At the HSEsol level, monoclinic strontium fluoride (Sr2F5) in C2/m, no. 12 shows a cell volume per atom of 17 Å³ per atom.
According to HSEsol, triclinic Al4In4Cu8AsTe15 in P1, no. 1 has a cell volume per atom of 28 Å³ per atom.
At the vdW-DF3-opt2 level, rhombohedral PmHO in R-3m, no. 166 shows a cell volume per atom of 14 Å³ per atom.
At the DFT-r2SCAN level, LiSrAs in Pnma shows a cell volume per atom of 23 Å³ per atom. As measured, it has a volume of 23.13 Å³/atom (295 K, diffraction).